First-principles data

CdSiO$_3$ (space group C2/m, monoclinic); DFT (r2SCAN); calculated energy band gap: 2.28 eV; vs lab value: CdSiO3 (P21/c): band gap = 5.1 eV (powder, 10 K, synchrotron UV-VUV luminescence excitation edge)
HfZrS$_2$Se$_2$ (space group P3m1, trigonal), +2.4% biaxial (0001) strain at constant perpendicular cell length; r2SCANh; calculated energy band gap: 1.41 eV
Li$_2$ZnCdP$_2$ (space group P-4m2, tetragonal), uniaxially strained by +1% along [100]; HSE06@PBE; calculated energy band gap: 1.69 eV
HfZr3O8 (space group Pmmm); hybrid DFT (HSE06); calculated energy band gap: 4.99 eV
HfSnS4 (space group P-3m1), at 0.5 GPa; GW (G₀W₀@LDA); calculated energy band gap: 1.77 eV
HfZrSi$_2$O$_8$ (space group Pm, monoclinic); DFT (PBEsol); calculated energy band gap: 4.27 eV
Sr$_2$ScNbO$_6$ (space group Amm2, orthorhombic), (010) plane strained biaxially by +3%; DFT (r2SCAN); calculated energy band gap: 2.27 eV
monoclinic SSeSn4Te6 (space group Pm, no. 6); hybrid DFT (HSE06) (remark: doubtful: the cells may differ in a second way, such as a distortion that only some of them made, so their differences needn't come from the stated change); calculated energy band gap: 0.00 eV
ε-GaTe; HSE06@PBE; calculated energy band gap: 0.68 eV; vs lab value: GaTe (C2/m): band gap = 1.65 eV (room-temperature photoluminescence peak)
GeSiC (space group P3m1, trigonal); revTPSS; calculated energy band gap: 0.00 eV
SnSSe (space group P3m1, trigonal), (0001) plane strained biaxially by +1.2%; PBE0@PBE; calculated energy band gap: 1.87 eV; vs lab value: SnSSe (alloy, P-3m1): band gap = 1.59 eV (nanostructure, diffuse reflectance)
NbZr$_2$O$_6$ (space group P-3m1, trigonal), (11-20) plane strained biaxially by -1%; DFT (PBE); calculated energy band gap: 0.00 eV